DFT results

Formula & Symmetry & System & lab value & Theory & Result \\
\hline
HfZrTi$_{2}$N$_{2}$ & P2$_{1}$, No. 4 & (2+2) SL & - & GGA-PBE & mass per unit volume 7.687 g/cm^3; mean nearest-neighbour distance 2.149 angstrom; unit cell dimension a 5.215 angstrom; unit cell dimension b 5.150 angstrom; unit cell dimension c 6.329 angstrom; angle between the a and c axes of the conventional cell 90.01 ° \\
SnGe$_{3}$Te$_{2}$Se$_{2}$ & Cm, No. 8 & (4+4) SL & - & GGA-PBEsol & mass per unit volume 6.192 g/cm^3; mean nearest-neighbour distance 2.761 angstrom; unit cell dimension a 7.280 angstrom; unit cell dimension b 4.114 angstrom; unit cell dimension c 26.94 angstrom; angle between the a and c axes of the conventional cell 94.52 ° \\
Mg$_{6}$O$_{4}$SeS & P$\bar{3}$m1, No. 164 & (2+2) SL & - & GGA-PBEsol & mass per unit volume 3.609 g/cm^3; mean nearest-neighbour distance 2.261 angstrom; unit cell dimension a 3.245 angstrom; unit cell dimension c 32.38 angstrom; average bond length from S to its 6 closest atoms 2.460 angstrom; average bond length from Se to its 6 closest atoms 2.578 angstrom \\
Nb2Mo2W2IrPt & P1 & 4 + 4 superlattice & - & r²SCAN & mass per unit volume 14.66 g/cm^3; mean nearest-neighbour distance 2.570 angstrom; unit cell dimension a 5.043 angstrom; unit cell dimension b 5.044 angstrom; unit cell dimension c 10.09 angstrom; average bond length from Mo to its 14 closest atoms 2.930 angstrom \\
Sc$_{2}$TaNbRu$_{2}$Fe$_{2}$ & Pma2, No. 28 & (2+2) SL & - & GGA-PBEsol & mass per unit volume 9.437 g/cm^3; mean nearest-neighbour distance 2.645 angstrom; unit cell dimension a 4.371 angstrom; unit cell dimension b 8.742 angstrom; unit cell dimension c 6.240 angstrom; average bond length from Ta to its 8 closest atoms 2.635 angstrom \\
CsSnBrICl & P4/mmm, No. 123 & (1+1) SL & - & GGA-PBEsol & mass per unit volume 4.114 g/cm^3; mean nearest-neighbour distance 3.105 angstrom; unit cell dimension a 5.884 angstrom; unit cell dimension c 11.51 angstrom; average bond length from I to its 2 closest atoms 2.942 angstrom; average bond length from Cl to its 2 closest atoms 2.942 angstrom \\
AgPd & Pmmn, No. 59 & (2+2) SL & - & GGA-PBE & mass per unit volume 10.82 g/cm^3; mean nearest-neighbour distance 2.804 angstrom; unit cell dimension a 2.847 angstrom; unit cell dimension b 4.052 angstrom; unit cell dimension c 5.704 angstrom; average bond length from Ag to its 12 closest atoms 2.862 angstrom \\
NbMoCr$_{2}$Al$_{2}$C$_{2}$ & P3m1, No. 156 & (2+2) SL & - & LDA & mass per unit volume 6.383 g/cm^3; mean nearest-neighbour distance 2.162 angstrom; unit cell dimension a 2.928 angstrom; unit cell dimension c 25.99 angstrom; average bond length from Nb to its 3 closest atoms 2.151 angstrom; average bond length from Mo to its 3 closest atoms 2.095 angstrom \\
Hf$_{2}$GeSiS$_{2}$ & P$\bar{4}$m2, No. 115 & - & - & GGA-PBEsol & mass per unit volume 8.763 g/cm^3; mean nearest-neighbour distance 2.598 angstrom; unit cell dimension a 3.540 angstrom; unit cell dimension c 7.889 angstrom; average bond length from Hf to its 9 closest atoms 2.717 angstrom \\
In$_{4}$AsPSb$_{2}$ & P222$_{1}$, No. 17 & (2+2) SL & - & GGA-PBEsol & mass per unit volume 5.487 g/cm^3; mean nearest-neighbour distance 2.662 angstrom; unit cell dimension a 6.273 angstrom; unit cell dimension b 12.49 angstrom; unit cell dimension c 6.245 angstrom; average bond length from As to its 4 closest atoms 2.673 angstrom \\
ScY2GaN4 & R-3m & - & - & GGA-PBEsol & mass per unit volume 5.904 g/cm^3; mean nearest-neighbour distance 2.276 angstrom; unit cell dimension a 3.290 angstrom; unit cell dimension c 31.38 angstrom; average bond length from Y to its 6 closest atoms 2.362 angstrom \\
ordered In$_{0.5}$Ga$_{0.5}$Sb & P3m1, No. 156 & (3+3) SL & - & GGA-PBEsol & mass per unit volume 5.654 g/cm^3; mean nearest-neighbour distance 2.713 angstrom; unit cell dimension a 4.448 angstrom; unit cell dimension c 22.01 angstrom; average bond length from Ga to its 4 closest atoms 2.689 angstrom; average bond length from In to its 4 closest atoms 2.781 angstrom \\
Zr$_{2}$CSe MAX phase & - & - & a = 3.46, c = 12.514 Å (303 K, powder X-ray diffraction) & r²SCAN & mass per unit volume 6.875 g/cm^3; mean nearest-neighbour distance 2.456 angstrom; unit cell dimension a 3.482 angstrom; unit cell dimension c 12.58 angstrom; average bond length from Se to its 6 closest atoms 2.796 angstrom \\
AlGaNAs & Pmm2 & - & - & GGA-PBEsol & mass per unit volume 4.806 g/cm^3; mean nearest-neighbour distance 2.091 angstrom; unit cell dimension a 3.489 angstrom; unit cell dimension b 3.629 angstrom; unit cell dimension c 5.066 angstrom; average bond length from Al to its 2 closest atoms 1.957 angstrom \\
IrPtNi$_{2}$GeSi$_{3}$ & Pm, No. 6 & (2+2) SL & - & GGA-PBEsol & mass per unit volume 10.19 g/cm^3; mean nearest-neighbour distance 2.343 angstrom; unit cell dimension a 5.888 angstrom; unit cell dimension b 3.408 angstrom; unit cell dimension c 10.74 angstrom; angle between the a and c axes of the conventional cell 90.16 ° \\
Ti$_{4}$GaSn & P$\bar{6}$m2, No. 187 & (1+1) SL & - & GGA-PBEsol & mass per unit volume 6.301 g/cm^3; mean nearest-neighbour distance 2.669 angstrom; unit cell dimension a 4.594 angstrom; unit cell dimension c 5.478 angstrom; average bond length from Sn to its 11 closest atoms 2.854 angstrom; average bond length from Ga to its 11 closest atoms 2.845 angstrom \\
NbMoSSeTe$_{2}$ & P3m1, No. 156 & (2+2) SL & - & rev-vdW-DF2 & mass per unit volume 6.745 g/cm^3; mean nearest-neighbour distance 2.600 angstrom; unit cell dimension a 3.455 angstrom; unit cell dimension c 26.44 angstrom; average bond length from Mo to its 6 closest atoms 2.622 angstrom; average bond length from Nb to its 6 closest atoms 2.663 angstrom \\
TiCrN$_{2}$ & P4/mmm, No. 123 & (1+1) SL & - & GGA-PBEsol & mass per unit volume 5.953 g/cm^3; mean nearest-neighbour distance 2.065 angstrom; unit cell dimension a 2.939 angstrom; unit cell dimension c 4.130 angstrom; average bond length from Ti to its 6 closest atoms 2.074 angstrom; average bond length from Cr to its 6 closest atoms 2.074 angstrom \\
Sc$_{2}$AlGaN$_{4}$ & P4/mmm, No. 123 & (3+3) SL & - & GGA-PBE & mass per unit volume 4.790 g/cm^3; mean nearest-neighbour distance 2.163 angstrom; unit cell dimension a 3.091 angstrom; unit cell dimension c 26.41 angstrom; average bond length from Ga to its 6 closest atoms 2.210 angstrom; average bond length from Al to its 6 closest atoms 2.172 angstrom \\
Ti4Ta2AlCrC4 & P-3m1 & 2 + 2 superlattice & - & GGA-PBEsol & mass per unit volume 7.549 g/cm^3; mean nearest-neighbour distance 2.226 angstrom; unit cell dimension a 3.065 angstrom; unit cell dimension c 36.80 angstrom; average bond length from Al to its 12 closest atoms 2.956 angstrom; average bond length from Cr to its 12 closest atoms 2.896 angstrom \\
BaCaZr2O6 & Amm2 & - & - & r²SCAN & mass per unit volume 5.215 g/cm^3; mean nearest-neighbour distance 2.162 angstrom; unit cell dimension a 8.299 angstrom; unit cell dimension b 5.864 angstrom; unit cell dimension c 5.965 angstrom; average bond length from Zr to its 6 closest atoms 2.092 angstrom \\
In$_{4}$Ga$_{2}$Sb$_{3}$As$_{3}$ & P$\bar{4}$m2, No. 115 & (1+1) SL & - & r²SCAN & mass per unit volume 5.528 g/cm^3; mean nearest-neighbour distance 2.635 angstrom; unit cell dimension a 4.375 angstrom; unit cell dimension c 18.66 angstrom; average bond length from Sb to its 4 closest atoms 2.747 angstrom; average bond length from As to its 4 closest atoms 2.626 angstrom \\
Cu2InSb & Pmn21 & - & - & GGA-PBE & mass per unit volume 7.966 g/cm^3; mean nearest-neighbour distance 2.622 angstrom; unit cell dimension a 4.260 angstrom; unit cell dimension b 6.917 angstrom; unit cell dimension c 5.146 angstrom; average bond length from Cu to its 9 closest atoms 2.784 angstrom \\
CuAu-ordered Ga2SbAs & P-4m2 & 1 + 1 superlattice & - & GGA-PBEsol & mass per unit volume 5.462 g/cm^3; mean nearest-neighbour distance 2.522 angstrom; unit cell dimension a 4.166 angstrom; unit cell dimension c 5.888 angstrom; average bond length from Sb to its 4 closest atoms 2.611 angstrom; average bond length from As to its 4 closest atoms 2.493 angstrom \\
HfZrTi$_{2}$Ge$_{4}$ & Pmm2, No. 25 & (2+2) SL & - & GGA-PBE & mass per unit volume 7.668 g/cm^3; mean nearest-neighbour distance 2.665 angstrom; unit cell dimension a 3.853 angstrom; unit cell dimension b 7.543 angstrom; unit cell dimension c 9.777 angstrom; average bond length from Hf to its 12 closest atoms 3.006 angstrom \\
Zr$_{2}$TaNbC$_{2}$N$_{2}$ & Pc, No. 7 & (2+2) SL & - & GGA-PBEsol & mass per unit volume 9.202 g/cm^3; mean nearest-neighbour distance 2.217 angstrom; unit cell dimension a 5.539 angstrom; unit cell dimension b 6.368 angstrom; unit cell dimension c 5.515 angstrom; angle between the a and c axes of the conventional cell 109.4 ° \\
CdHgSTe & R3m, No. 160 & - & - & GGA-PBE & mass per unit volume 6.266 g/cm^3; mean nearest-neighbour distance 2.664 angstrom; unit cell dimension a 4.451 angstrom; unit cell dimension c 21.90 angstrom; average bond length from Te to its 4 closest atoms 2.829 angstrom \\
SnSiGe & Pmna, No. 53 & (2+2) SL & - & GGA-PBE & mass per unit volume 4.628 g/cm^3; mean nearest-neighbour distance 2.508 angstrom; unit cell dimension a 12.66 angstrom; unit cell dimension b 8.327 angstrom; unit cell dimension c 5.974 angstrom; average bond length from Si to its 4 closest atoms 2.481 angstrom \\
TiAl & P4/mmm & 3 + 3 superlattice & TiAl (γ, tetragonal, P4/mmm): density = 3.84 g/cm³ & GGA-PBEsol & mass per unit volume 3.805 g/cm^3; mean nearest-neighbour distance 2.799 angstrom; unit cell dimension a 2.799 angstrom; unit cell dimension c 12.51 angstrom; average bond length from Al to its 12 closest atoms 2.859 angstrom; average bond length from Ti to its 12 closest atoms 2.839 angstrom \\
Sc$_{2}$NbVSi$_{4}$ & Pm, No. 6 & (2+2) SL & - & GGA-PBE & mass per unit volume 4.476 g/cm^3; mean nearest-neighbour distance 2.514 angstrom; unit cell dimension a 6.867 angstrom; unit cell dimension b 3.656 angstrom; unit cell dimension c 10.23 angstrom; angle between the a and c axes of the conventional cell 90.06 ° \\
DyPtBi & F-43m & - & a = 6.644 Å (single crystal) & GGA-PBE & mass per unit volume 12.08 g/cm^3; mean nearest-neighbour distance 2.935 angstrom; unit cell dimension a 6.779 angstrom; average bond length from Dy to its 4 closest atoms 2.935 angstrom \\
Li2BSb & Fm-3m & - & - & GGA-PBE & mass per unit volume 4.003 g/cm^3; mean nearest-neighbour distance 2.702 angstrom; unit cell dimension a 6.240 angstrom; average bond length from B to its 8 closest atoms 2.702 angstrom \\